Within PET-OMat-S (machine-learned potential), a (0 1 0)-oriented orthorhombic ZrRuSi₂ surface (space group Pmc2₁, #26) (film thickness 21.2 Å) is found to have a surface formation energy of 2.14 J/m².
Within DFT (PBEsol), a Bi_As center in cubic gallium(III) arsenide (1 in every 16 substituted) is found to have a substitution energy E_sub of 1.11 eV.
a (0 1 0)-oriented monoclinic TiTaSi₄ surface (space group P2₁/m, #11) (film thickness 3.6 Å) was studied in PET-OMAD-S (machine-learned potential), where its surface formation energy equals 1.83 J/m².
a (0 0 1)-oriented tetragonal Sr₂CuO₄ surface (space group I4/mmm, #139) (film thickness 18.1 Å) was studied in DFT-LDA (remark: doubtful), where its surface formation energy equals 0.73 J/m².
Within DFT (PBE), a Ta_Hf center in trigonal HfNbN₂ (space group P3m1, #156) (1 in every 9 substituted) is found to have a density of states within about 0.4 eV of the Fermi energy of 0.331 states/eV per atom.
Within PBE+D3(BJ), the (11-20) surface of BaSi2 (space group P6/mmm) (8.2 Å film) is found to have an E_vac − EF of 3.25 eV.
An Au_Ni center in rhombohedral Y₂PdNiBi₂ (space group R3m, #160) (1 in every 4 substituted) was studied in MACE-MPA-0+D3(BJ) (machine-learned potential), where its substitution energy E_sub equals 0.03 eV.
The (11-20) surface of Li2TaNbO6 (space group R-3) (5.2 Å film) was studied in HSE06@PBE (remark: doubtful: the cells may differ in a second way, such as a distortion that only some of them made, so their differences needn't come from the stated change), where its computed lowest direct bandgap equals 5.569 eV.
When SiO2 (P3221) is measured, the volume is 12.58 Å³/atom (298 K, diffraction). Within DFT (PBEsol), quartz (silicon dioxide) (space group P3₂21, #154) is found to have an average volume per atom of 12.9 Å^3/atom.
Within SevenNet-l3i5 (machine-learned potential), a (0 0 1)-oriented orthorhombic BaAg₂SnS₄ surface (space group I222, #23) (film thickness 12.5 Å) is found to have a surface formation energy of 0.17 J/m².
Within DFT (PBEsol), monoclinic Re₂SbS₂ (space group P2₁/m, #11) is found to have a formation energy per atom of -0.18 eV/atom.
A Se_S× center (site 1 of 5) in monoclinic Hf₂Sn₂S₇Se (space group Cm, #8) (supercell of 24 atoms) was studied in HSE06 hybrid DFT, where its computed largest energy gap near the Fermi level equals 0.876 eV and its computed occupied-unoccupied gap equals 0.876 eV.